{"compound": "Na26ScNb7O32", "space_group": "#1", "method": "r2SCAN", "shear modulus [GPa]": 37, "E-modulus [GPa]": 95}
{"compound": "KTa3S6", "space_group": "#189", "method": "r2SCAN", "shear modulus [GPa]": 24, "E-modulus [GPa]": 61}
{"compound": "Fe2Ga3", "space_group": "#164", "method": "r2SCAN", "shear modulus [GPa]": 61, "E-modulus [GPa]": 153}
{"compound": "Bi4Cu8O4S7", "space_group": "#10", "method": "r2SCAN+rVV10", "shear modulus [GPa]": 28, "E-modulus [GPa]": 76}
{"compound": "TlCu3Al4O12", "space_group": "#204", "method": "r2SCAN", "shear modulus [GPa]": 133, "E-modulus [GPa]": 333}
{"compound": "Han purple (BaCuSi2O6)", "space_group": "#139", "method": "r2SCAN+U", "shear modulus [GPa]": 31, "E-modulus [GPa]": 84}
{"compound": "Nd3Pt2", "space_group": "#148", "method": "r2SCAN", "shear modulus [GPa]": 13, "E-modulus [GPa]": 37}
{"compound": "Rb2Ba22Si8O39", "space_group": "P2/m", "method": "r2SCAN", "shear modulus [GPa]": 37, "E-modulus [GPa]": 96}
{"compound": "Ho3Er2Se6", "space_group": "#12", "method": "r2SCAN+rVV10", "shear modulus [GPa]": 46, "E-modulus [GPa]": 114}
{"compound": "MnO2", "space_group": "#62", "method": "r2SCAN+rVV10", "shear modulus [GPa]": 89, "E-modulus [GPa]": 233}
{"compound": "Ga2Ge2O7", "space_group": "#12", "method": "PBEsol", "shear modulus [GPa]": 57, "E-modulus [GPa]": 151}
{"compound": "Na2InGaSe4", "space_group": "#10", "method": "r2SCAN", "shear modulus [GPa]": 21, "E-modulus [GPa]": 52}
{"compound": "Ti2Si2PSe", "space_group": "#11", "method": "r2SCAN", "shear modulus [GPa]": 90, "E-modulus [GPa]": 220}
{"compound": "Pd2Bi", "space_group": "#139", "method": "r2SCAN", "shear modulus [GPa]": 22, "E-modulus [GPa]": 63}
{"compound": "SnO(SO4)", "space_group": "#15", "method": "r2SCAN", "shear modulus [GPa]": 32, "E-modulus [GPa]": 83}
{"compound": "BaPt4Al4", "space_group": "#129", "method": "r2SCAN", "shear modulus [GPa]": 28, "E-modulus [GPa]": 72}
{"compound": "ZnBe4PoTe4", "space_group": "#160", "method": "r2SCAN", "shear modulus [GPa]": 36, "E-modulus [GPa]": 89}
{"compound": "Na17CaMg18RhBi17", "space_group": "P4mm", "method": "r2SCAN+rVV10", "shear modulus [GPa]": 16, "E-modulus [GPa]": 40}
{"compound": "Nb2O5", "space_group": "#12", "method": "r2SCAN+rVV10", "shear modulus [GPa]": 26, "E-modulus [GPa]": 69, "experiment": "Nb2O5 (P2/m): shear modulus = 58.5 GPa (polycrystal, 295 K, sonic resonance); Nb2O5 (phase not stated): Young's modulus = 180 GPa (298 K)"}
{"compound": "Sc4ZrN5", "space_group": "#65", "method": "r2SCAN", "shear modulus [GPa]": 176, "E-modulus [GPa]": 418}
{"compound": "TlSbO4", "space_group": "#14", "method": "r2SCAN", "shear modulus [GPa]": 66, "E-modulus [GPa]": 173}
{"compound": "Cu(BF4)F2", "space_group": "#14", "method": "r2SCAN+rVV10", "shear modulus [GPa]": 23, "E-modulus [GPa]": 55}
{"compound": "Y2HfN3", "space_group": "#12", "method": "r2SCAN", "shear modulus [GPa]": 151, "E-modulus [GPa]": 364}
{"compound": "Rb2B3C13", "space_group": "#191", "method": "r2SCAN", "shear modulus [GPa]": 60, "E-modulus [GPa]": 149}
{"compound": "RbSc15O4", "space_group": "#187", "method": "r2SCAN", "shear modulus [GPa]": 44, "E-modulus [GPa]": 108}
{"compound": "Hg2ReO5", "space_group": "P21/c", "method": "r2SCAN", "shear modulus [GPa]": 9, "E-modulus [GPa]": 22}
{"compound": "KNaSb2F10", "space_group": "#1", "method": "r2SCAN+rVV10", "shear modulus [GPa]": 9, "E-modulus [GPa]": 23}
{"compound": "GaAlO3", "space_group": "#33", "method": "r2SCAN+rVV10", "shear modulus [GPa]": 93, "E-modulus [GPa]": 244}
{"compound": "Rb2Ga2Se3", "space_group": "C2/m", "method": "r2SCAN+rVV10", "shear modulus [GPa]": 17, "E-modulus [GPa]": 43}
{"compound": "Pd2IrSbTe2", "space_group": "#62", "method": "PBEsol", "shear modulus [GPa]": 32, "E-modulus [GPa]": 88}
{"compound": "Y4GaThS4", "space_group": "#87", "method": "PBEsol", "shear modulus [GPa]": 52, "E-modulus [GPa]": 131}
{"compound": "Co3RuAl4", "space_group": "#229", "method": "r2SCAN", "shear modulus [GPa]": 142, "E-modulus [GPa]": 346}